First-principles data

Q: What does PBE0@PBE give for Mg2Al2O5 (space group P-1)?
A: The calculated band gap is 5.81 eV.

Q: What does HSE06@PBE give for CsP4F13 (space group I-4) (-2.25% [001] uniaxial strain)?
A: The calculated band gap is 6.27 eV.

Experiment gives unstrained Se (hexagonal selenium, P3121) a band gap of 1.8 eV (quoted experimental value).
Q: What does vdW-DF-cx give for trigonal Se (space group P3221) (+0.5% biaxial strain in the (0001) plane)?
A: The calculated band gap is 0.42 eV.

As measured, unstrained LaNiSi (I41md) has a band gap of 0 eV (a metal, no gap).
Task: estimate the PBEsol result for LaNiSi (space group I41md) ((001)-plane biaxial strain: -2%).
Answer: calculated band gap 0.00 eV

Q: What does HSE06 give for PbZnS2 (space group R-3m)?
A: The calculated band gap is 0.77 eV.

Q: What does r²SCAN give for HfZr (space group P-6m2) ((0001)-plane biaxial strain: +2%)?
A: The calculated band gap is 0.00 eV.

Q: What does HSE06@PBE give for MgCdZn2O4 (space group P3m1) (external pressure of 8 GPa)?
A: The calculated band gap is 2.08 eV.

In the lab, PbS0.5Se0.5 (alloy, Fm-3m) at ambient pressure shows a band gap of 0.33 eV (300 K).
Q: What does rVV10 give for Pb2SSe (space group Pmm2) (external pressure of 1.5 GPa)?
A: The calculated band gap is 0.20 eV.

Q: What does rev-vdW-DF2 give for HfZr2TiO8 (space group C222) (+1.5% shear strain between [010] and [100])?
A: The calculated band gap is 2.90 eV.

As measured, unstrained CuGaS2 (chalcopyrite, I-42d) has a band gap of 2.43 eV (300 K).
Task: estimate the PBE result for CuGaS2 (space group P3m1) ((0001)-plane biaxial strain: -4.5%).
Answer: calculated band gap 0.00 eV

Q: What does GW (G0W0 from PBE) give for Hf4S7Se (space group P3m1)?
A: The calculated band gap is 1.50 eV.

Experiment gives InP (F-43m) a band gap of 1.35 eV (sphalerite, at Γ).
Task: estimate the HSE06 result for InP.
Answer: calculated band gap 1.49 eV

Q: What does PBE give for NbNiSi (space group F-43m)?
A: The calculated band gap is 0.00 eV.

Q: What does PBE give for LaY3O6 (space group R3) (-1.2% biaxial strain in the (0001) plane)?
A: The calculated band gap is 4.43 eV.

Q: What does r2SCAN+rVV10 give for SbNbN2Cl2 (space group R3m)?
A: The calculated band gap is 0.00 eV.

Q: What does GFN1-xTB (tight binding) give for GeSi3 (space group P-4m2) (remark: doubtful: the gap is so narrow that the bands may be crossed or inverted)?
A: The calculated band gap is 0.14 eV.

Measurements on AuZn (CsCl type, Pm-3m) at ambient pressure find a band gap of 0 eV (a metal, no gap).
Q: What does PBEsol give for B2 AuZn (space group Pm-3m) (at 15 GPa)?
A: The calculated band gap is 0.00 eV.

Q: What does LDA give for CdGe2HfO5 (space group P3m1) (remark: doubtful: the gap is so narrow that the bands may be crossed or inverted)?
A: The calculated band gap is 0.11 eV.

Task: estimate the PBE result for Nb2V2GeSi (space group P4mm).
Answer: calculated band gap 0.00 eV

Q: What does PBE+D3 give for SiGe5N8 (space group Pm) ((001) in-plane biaxial strain of +1.6%, no out-of-plane cell relaxation)?
A: The calculated band gap is 2.23 eV.

Q: What does r²SCAN give for V2CN (space group P4/mmm) (on the lattice of Ti2CN) (remark: doubtful)?
A: The calculated band gap is 0.00 eV.

Q: What does PBE give for HfZr2O6 (space group I4/mmm) (external pressure of 3 GPa)?
A: The calculated band gap is 3.41 eV.

Q: What does PBEsol give for BaZnF4 (space group R-3m)?
A: The calculated band gap is 3.72 eV.

In the lab, GaSb (F-43m) shows a band gap of 0.72 eV (zinc blende, 300 K, optical absorption).
Task: estimate the mBJ result for GaSb.
Answer: calculated band gap 0.51 eV